## spinel Ni2CoS4
LDA results
mean atomic volume: 13.8 Å^3/atom

## RuTiBa2O6 (P4/mmm)
PBEsol results
near-Fermi-level density of states (DOS, window half-width ≈ 0.2 eV): 0.394 states/eV per atom

## TiTa2Al9 (Fmmm), +0.5% biaxial strain in the (001) plane
PBE results
near-Fermi-level density of states (DOS, window half-width ≈ 0.4 eV): 0.266 states/eV per atom

## ScLuSi2O7 (C2), biaxially strained by +3.6% in the (100) plane
MACE-MPA-0 (machine-learned potential) results
mean atomic volume: 12.8 Å^3/atom

## Fe2LaP2 (I4/mmm), biaxially strained by -0.8% in the (001) plane
PBE results
calculated band gap E_g: 0.00 eV
measured: unstrained Fe2LaP2 (I4/mmm): band gap = 0 eV (a metal, no gap)

## CrTaO4 (Cmmm), -3% biaxial strain in the (001) plane, other dimensions held
PBE results
maximum spin magnetic moment on a single atom: 2.750 μB
energy relative to the unstrained structure: 32.74 meV per atom
⟨σ_∥⟩ (tension positive): -16.41 GPa

## GaScN2 (Fd-3m)
PET-OMAD-S (machine-learned potential) results
ΔH_f: -1.11 eV atom⁻¹

## SnTiSr2O6 (I4/m), pressure: 2 GPa
rigid-ion Morse (force field) results
mean atomic volume: 12.6 Å^3/atom

## K4SnS4 (P-43m)
LDA results
bulk modulus B_0: 27 GPa

## antifluorite rubidium selenide (Fm-3m), biaxially strained by +2.4% in the (110) plane
PBE results
energy relative to the unstrained structure: 3.533 meV per atom
⟨σ_∥⟩ (tension positive): 0.533 GPa

## Te (P3121)
rSCAN results
lowest optical phonon frequency at Γ (imaginary shown as negative): 82.56 cm-1

## Ti3Zr2HfN6 (P3m1), biaxially strained by -0.5% in the (11-20) plane
PBE results
near-Fermi-level density of states (DOS, window half-width ≈ 0.4 eV): 0.379 states/eV per atom
energy relative to the unstrained structure: 0.948 meV per atom
⟨σ_∥⟩ (tension positive): -2.638 GPa